Computed values

At the PBE level, zirconium silicate (ZrSiO4) [No. 26] shows a volume of 17.6 Å³/atom. In experiments on ZrSiO4 (I41/amd), the volume is 10.90 Å³/atom (diffraction).
At the LDA level, a (10-10)-oriented ZnMgO2 surface [No. 166] (slab thickness = 3.5 Å) shows a calculated band gap of 1.57 eV. Experimentally, Mg0.5Zn0.5O (alloy) has a band gap of 4.5 eV (film).